1. CsLaTi₂O₆ [C2/m, no. 12]: HSE06 calculated minimum direct band gap 5.103 eV
2. GeBi₄Te₇ [P3̄m1, no. 164], -2.4% uniaxial strain along [11-20]: HSE06 calculated minimum direct band gap 0.932 eV [measured: unstrained GeBi4Te7 (P-3m1): band gap = 0.21 eV (powder, temperature dependence of resistivity in the intrinsic region)]
3. Bi₂O₂Se [I4/mmm, no. 139]: r2SCAN0 calculated minimum direct band gap 3.087 eV
4. Cs₃AgO₂ [Ibam, no. 72]: HISS+SOC calculated minimum direct band gap 3.304 eV
5. SrCdOSe [P63mc]: HSE06 calculated minimum direct band gap 2.481 eV, mh* (harmonic average over directions) 0.434 m₀
6. Cs3RbPd2Te4 [C2]: revPBE0 calculated minimum direct band gap 2.234 eV
7. Cs₅AgBr₄ [I4/mmm, no. 139]: HSE06 calculated minimum direct band gap 1.979 eV
8. Na₆S₂Se [I4/mmm, no. 139]: OFR2 calculated minimum direct band gap 2.551 eV
9. Hf₂ZrS₂Se₄ [C2/m, no. 12], -3% biaxial strain in the (001) plane, other dimensions held: HSE06+D3(BJ) calculated minimum direct band gap 0.891 eV, strain energy per atom 15.57 meV atom⁻¹, average of the two in-plane principal stresses (tension taken as positive) -3.938 GPa
10. Li₂O [P4₂/mnm, no. 136]: PBEsol+D3(BJ) calculated minimum direct band gap 3.578 eV
11. CsLaTe₂ [R3m, no. 160]: PBEsol calculated minimum direct band gap 1.996 eV
12. Ga₃As₂Sb [P6₃mc, no. 186]: HISS calculated minimum direct band gap 0.591 eV